First-principles data

Within PET-OMat-S (machine-learned potential), tetragonal GaFe4Ti3 (space group P4/mmm, no. 123) (+3% (001) biaxial strain) is found to have an energy relative to the unstrained cell of 23.95 meV/atom and a mean in-plane stress, positive in tension of 9.574 GPa.
In the lab, unstrained Cu2USi2 (I4/mmm) shows a saturation moment per atom of 0.31 μB (single crystal, 4.2 K, magnetisation). Within PBEsol, tetragonal Cu2USi2 (space group P4/nmm, no. 129) (+3% (100) biaxial strain) is found to have a net moment of 0.45 μB per atom.
Within PBEsol, Mg5BeNiS8 (space group Immm) is found to have an elastic Debye temperature of 502.6 K.
Within sX-LDA, monoclinic Al2SrRa2As4 (space group C2/m, no. 12) is found to have a calculated band gap of 0.45 eV.